DFT results

Within r2SCAN meta-GGA, tetragonal Ta$_{5}$Au$_{3}$ [P4/mmm, no. 123] is found to have a calculated band gap of 0.0 eV.

Experiment gives unstrained V2O5 (layered bulk V2O5, Pmmn) an optical gap of 2.35 eV (optical measurement from earlier literature). Within HSE06 hybrid DFT, V2O5 [Pbam] (+1.5% shear strain between [010] and [001]) is found to have a calculated band gap of 2.5 eV.

monoclinic BiCrCl$_{6}$ [C2, no. 5] (magnetic ordering: 120° spiral) was studied in HISS, where its calculated band gap equals 4.0 eV.

Within TM, orthorhombic GeAs$_{2}$S$_{2}$Te$_{2}$ [Pmm2, no. 25] (keeping the GeSb$_{2}$S$_{2}$Te$_{2}$ lattice) is found to have a calculated band gap of 0.0 eV.

monoclinic Ba$_{2}$Zn$_{2}$Sn [C2/c, no. 15] (keeping the Ba$_{2}$Au$_{2}$Sn lattice) was studied in HSE06 hybrid DFT, where its calculated band gap equals 0.0 eV.

Experimentally, N2 (Pa-3) has an optical gap of 8.5 eV (film, 6 K, VUV absorption). N [P42/mnm] was studied in HSE06+D3(BJ), where its calculated band gap equals 8.8 eV.

Within HSE06 hybrid DFT, TiNi6Ga [P4/mmm] (+1.8% shear strain between [100] and [001]) is found to have a calculated band gap of 0.0 eV.

In the lab, Xe (solid, Fm-3m) shows a band gap of 9.27 eV. cubic Xe [Fm-3m, no. 225] was studied in LDA+SOC, where its calculated band gap equals 5.4 eV.

Within GW (G₀W₀@HSE06), trirutile Li$_{2}$TiF$_{6}$ (at a pressure of 9 GPa) is found to have a calculated band gap of 9.6 eV.

Cs2YScSe4 [P-3m1] (+3.6% biaxial strain in the (11-20) plane, other dimensions held) was studied in HSE06 hybrid DFT, where its calculated band gap equals 2.5 eV.

monoclinic ordered MgMnS$_{1.5}$Se$_{0.5}$ [C2/m, no. 12] was studied in HSE06 hybrid DFT, where its calculated band gap equals 2.6 eV.

Within GW (G₀W₀@r²SCAN), orthorhombic Ca$_{4}$HgTe$_{4}$S [Immm, no. 71] is found to have a calculated band gap of 1.0 eV.